First-principles data

Within r2SCAN+D3(BJ)-ATM, ScLiTe₂ (P3̄m1) is found to have an average volume per atom of 25.4 A^3/atom. Within SevenNet-0 (machine-learned potential), HfScCoNi (Amm2) is found to have a Voigt–Reuss–Hill shear modulus of 16.46 GPa, a modulus of elasticity (Hill average) of 47.19 GPa, a νH of 0.433, a polycrystalline longitudinal elastic wave velocity vl of 4.000 km s⁻¹, a transverse acoustic velocity vT in polycrystalline form of 1.373 km s⁻¹ and a Debye temperature derived from elastic moduli of 183.7 K. MoWTaHf (Cmm2) (on the lattice of TiTaWMo) was studied in HSE, where its calculated band gap equals 0.00 eV. Within rVV10, GeAs₂Te₄ (R3̄m) (-1.2% biaxial strain in the (0001) plane) is found to have a strain energy per atom of 2.117 meV per atom and a mean biaxial stress (tension positive) of -1.001 GPa. Within PET-OMAD-S (machine-learned potential), In₄BNP₄ (R3m) (on the lattice of Ga4BNP4) is found to have a lowest optical-branch frequency at the BZ center (negative for an imaginary mode) of -55.40 1/cm. Within PBEsol+SOC, WSnV₂S₈ (Pmm2) is found to have a magnetic moment per atom of 0.09 μB per atom. Within r2SCAN+D3(BJ), BiGa₄Sb₃ (I4mm) (remark: doubtful: it relaxed to a cell whose proportions differ from the given one's by over 8%) is found to have a lowest optical-branch frequency at the BZ center (negative for an imaginary mode) of 36.33 1/cm. Within r²SCAN, Mg2ZnO3 (P-6m2) is found to have a direction-averaged lattice contribution to the thermal conductivity at 300 K of 25.24 W/m·K, a phonon thermal conductivity κph in the plane normal to c at 300 K of 23.38 W/m·K, a c-axis κ_lat at 300 K of 28.96 W/m·K and an isotropic average of the lattice thermal conductivity tensor at 300 K in the absence of isotopic disorder of 26.11 W/m·K. SrBaF₄ (P4/mmm) (1 + 1 superlattice) was studied in GGA-PBEsol, where its average volume per atom equals 17.6 A^3/atom. Within r²SCAN, NbVW2 (P4/mmm) is found to have a DOS within ~0.2 eV of EF of 0.748 states/eV per atom, a Fermi velocity averaged over the Fermi surface of 6.002 10⁵ m/s, a Drude plasma energy ħω_p averaged over directions of 7.717 eV, a basal-plane Drude plasma energy ħω_p of 7.799 eV, a Drude plasma energy ħω_p along the c axis of 7.551 eV and a directionally averaged resistivity–mean free path product of 6.500 10⁻¹⁶ Ω m². Within r²SCAN, Ga₄Co₃Mn (P4/mmm) (+1% uniaxial strain along [001]) is found to have an a-axis lattice constant of 2.866 Å, a unit-cell edge length c of 11.81 Å, a ρ_calc of 8.742 g/cm^3, an average nearest-neighbor distance of 2.484 Å, a shortest bond length from Ga to its first coordination sphere of 2.458 Å and a maximum first-shell bond length around gallium of 2.866 Å. Within HSEsol, InRh₂Mg (Fm3̄m) is found to have a calculated band gap of 0.00 eV. Within GGA-PBEsol, Zn₂La₃ (I4/mmm) is found to have a product of resistivity and electron mean free path in the ab plane of 13.92 10⁻¹⁶ Ω m², a ρλ along the c-axis of 34.37 10⁻¹⁶ Ω m², a νH of 0.237, a polycrystalline longitudinal elastic wave velocity vl of 3.155 km s⁻¹, a transverse acoustic velocity vT in polycrystalline form of 1.853 km s⁻¹ and a Debye temperature derived from elastic moduli of 204.4 K. Sb₄AlN₅ (R3m) was studied in PET-OMAD-S (machine-learned potential), where its average volume per atom equals 20.1 A^3/atom. Within GGA-PBEsol, CuNi₄Y (F4̄3m) is found to have a calculated band gap of 0.00 eV. IrRu₇ (P6̄m2) was studied in r²SCAN, where its ρ_calc equals 13.75 g/cm^3, its average nearest-neighbor distance equals 2.639 Å, its a-axis lattice constant equals 2.707 Å, its unit-cell edge length c equals 17.12 Å and its average nearest-neighbor distance at the 12-coordinate Ir site equals 2.697 Å. Within HSE, Al₂Cu₂Ag₂ZrHf (P4̄m2) is found to have a DOS within ~0.2 eV of EF of 0.297 states/eV per atom. Within GGA-PBEsol, TiZn6Rh (Fm-3m) is found to have a bulk resistivity at room temperature of 45.5 micro-ohm cm. As measured, unstrained MoCaO4 (I41/a) has a volume of 12.99 Å³/atom (298 K, diffraction). scheelite-type MoCaO₄ (+3% uniaxial strain along [110]) was studied in r²SCAN, where its average volume per atom equals 13.1 A^3/atom. SnSiGe2 (Pmm2) (at 1.5 GPa) was studied in HSE, where its calculated direct gap Eg,dir equals 0.615 eV. Ti₂S₃Se (Pm) was studied in optB88-vdW, where its calculated band gap equals 0.00 eV. Within WC, CoCrGe (P6₃/mmc) is found to have a magnetic moment per atom of 0.86 μB per atom. Within r²SCAN, NbWSi (Pnma) is found to have an average volume per atom of 15.5 A^3/atom. SrVNO2 (Ima2) was studied in PET-OMAD-S (machine-learned potential), where its average volume per atom equals 11.7 A^3/atom.